Computed values

Formula	Symmetry	Case	Functional	Result	experiment
GaBP2	R3m	-	r2SCAN+D3(BJ)	lattice constant a 3.511 Å; lattice constant c 17.55 Å	-
GaS	R-3m, #166	two-dimensional crystal, 1L	LDA (VWN)	calculated smallest direct gap 2.423 eV	GaS (3-layer polytype, R-3m): band gap 2.55 eV (film, room-temperature photoluminescence)
VAu4(110) surface	I4/m, #87	4.6 Å thick	rSCAN	density of states within about 0.2 eV of the Fermi level 0.476 states/eV per atom; spin polarisation near the Fermi level 33.16 %; largest spin moment on one atom 2.279 μB	-
ordered Hf0.5Ti0.5Si2(110) surface	F222, #22	8.5 Å thick	DFT-PBEsol	density of states within about 0.2 eV of the Fermi level 0.633 states/eV per atom	-